Within r2SCAN, Cr$_{7}$Ta (I4/mmm, no. 139) (at a pressure of 6 GPa) is found to have a c$_{33}$ of 512.5 GPa, a c$_{44}$ of 97.86 GPa, an isotropic Poisson ratio (VRH) of 0.312, a longitudinal sound velocity v$_{l}$ (polycrystalline) of 6.868 km s⁻¹, an isotropic aggregate V$_{S}$ of 3.592 km s⁻¹ and a Debye temperature from elastic constants of 523.6 K. Within HSE06, moissanite-6H (SiC) is found to have a c$_{33}$ of 579.1 GPa, a c$_{44}$ of 173.5 GPa, an isotropic Poisson ratio (VRH) of 0.165, a Vickers hardness H$_{V}$ from an empirical formula of 30.40 GPa, a longitudinal sound velocity v$_{l}$ (polycrystalline) of 12.44 km s⁻¹ and an isotropic aggregate V$_{S}$ of 7.884 km s⁻¹. Measurements on it find a C33 of 550 GPa (6H), a C44 of 168 GPa (6H, 70 to 300 K), a Poisson's ratio of 0.17 (6H), a Knoop hardness of 2480 kgf/mm² (6H) and a longitudinal speed of sound of 13260 m/s (6H, 300 K). Measurements on SiC (phase not stated) find a transverse speed of sound of 7.3 km/s. AgAl2S4 (P-42m) was studied in r2SCAN, where its c$_{33}$ equals 62.03 GPa, its c$_{44}$ equals 16.26 GPa and its isotropic Poisson ratio (VRH) equals 0.348. Within PBEsol, ZnMnMg (P4/nmm, no. 129) is found to have a c$_{33}$ of 101.3 GPa, a c$_{44}$ of 50.74 GPa, an isotropic Poisson ratio (VRH) of 0.271, a longitudinal sound velocity v$_{l}$ (polycrystalline) of 5.267 km s⁻¹, an isotropic aggregate V$_{S}$ of 2.953 km s⁻¹ and a Debye temperature from elastic constants of 400.9 K. Na$_{2}$SrS$_{2}$ (I4/mmm, no. 139) (in the unit cell of SrAg$_{2}$S$_{2}$) was studied in PBEsol, where its c$_{33}$ equals 127.5 GPa, its c$_{44}$ equals 4.10 GPa and its isotropic Poisson ratio (VRH) equals 0.390. HfBa$_{2}$O$_{4}$ (I4/mmm, no. 139) (at a pressure of 15 GPa) was studied in r2SCAN (remark: doubtful: two programs disagree under PBEsol), where its c$_{33}$ equals 327.1 GPa, its isotropic Poisson ratio (VRH) equals 0.345 and its longitudinal sound velocity v$_{l}$ (polycrystalline) equals 5.845 km s⁻¹. ordered ZrSi$_{0.5}$Ge$_{0.5}$O$_{4}$ (I$\bar{4}$m2, no. 119) was studied in r2SCAN, where its c$_{33}$ equals 456.7 GPa, its c$_{44}$ equals 97.80 GPa, its isotropic Poisson ratio (VRH) equals 0.305, its longitudinal sound velocity v$_{l}$ (polycrystalline) equals 8.369 km s⁻¹, its isotropic aggregate V$_{S}$ equals 4.430 km s⁻¹ and its Debye temperature from elastic constants equals 655.1 K. Within r²SCAN+rVV10, ordered NbPtSe$_{2.5}$Te$_{1.5}$ (P3m1, no. 156) is found to have a c$_{33}$ of 29.55 GPa, a c$_{44}$ of 14.96 GPa and an isotropic Poisson ratio (VRH) of 0.243. Within r2SCAN, CuPt$_{4}$Ir$_{3}$ (P4/mmm, no. 123) is found to have a c$_{33}$ of 367.0 GPa, a c$_{44}$ of 138.5 GPa, an isotropic Poisson ratio (VRH) of 0.326, a longitudinal sound velocity v$_{l}$ (polycrystalline) of 4.621 km s⁻¹, an isotropic aggregate V$_{S}$ of 2.349 km s⁻¹ and a Debye temperature from elastic constants of 321.8 K. Within PBEsol, TiSn2O6 (P-31m) (on the lattice of ZrSn2O6) is found to have a c$_{33}$ of 197.0 GPa, a c$_{44}$ of 108.8 GPa, an isotropic Poisson ratio (VRH) of 0.236, a longitudinal sound velocity v$_{l}$ (polycrystalline) of 6.723 km s⁻¹, an isotropic aggregate V$_{S}$ of 3.950 km s⁻¹ and a Debye temperature from elastic constants of 565.6 K. Within r2SCAN, BaLa4Y4 (I4/mmm) is found to have a c$_{33}$ of 37.08 GPa, a c$_{44}$ of 24.85 GPa, an isotropic Poisson ratio (VRH) of 0.261, a longitudinal sound velocity v$_{l}$ (polycrystalline) of 2.958 km s⁻¹, an isotropic aggregate V$_{S}$ of 1.683 km s⁻¹ and a Debye temperature from elastic constants of 167.0 K. Within vdW-DF2, CO$_{2}$ (P4$_{2}$/mnm, no. 136) is found to have a c$_{33}$ of 20.32 GPa, a c$_{44}$ of 9.39 GPa and an isotropic Poisson ratio (VRH) of 0.327. Experiment gives CO2 (Pa-3) a Poisson's ratio of 0.26 (80 K). VMo5N3 (P3m1) was studied in PBEsol, where its c$_{33}$ equals 491.2 GPa, its c$_{44}$ equals 101.5 GPa, its isotropic Poisson ratio (VRH) equals 0.360, its longitudinal sound velocity v$_{l}$ (polycrystalline) equals 6.977 km s⁻¹, its isotropic aggregate V$_{S}$ equals 3.265 km s⁻¹ and its Debye temperature from elastic constants equals 484.6 K. BaBiPO6 (P312) was studied in LDA, where its c$_{33}$ equals 123.3 GPa, its c$_{44}$ equals 41.34 GPa, its isotropic Poisson ratio (VRH) equals 0.329, its longitudinal sound velocity v$_{l}$ (polycrystalline) equals 5.176 km s⁻¹, its isotropic aggregate V$_{S}$ equals 2.613 km s⁻¹ and its Debye temperature from elastic constants equals 358.7 K. Lu$_{2}$AsO$_{2}$ (I4/mmm, no. 139) was studied in PBEsol, where its c$_{33}$ equals 151.7 GPa, its c$_{44}$ equals 12.91 GPa and its isotropic Poisson ratio (VRH) equals 0.335. Within r2SCAN, Y$_{2}$MgSe$_{4}$ (I$\bar{4}$, no. 82) is found to have a c$_{33}$ of 32.22 GPa, a c$_{44}$ of 8.82 GPa and an isotropic Poisson ratio (VRH) of 0.396.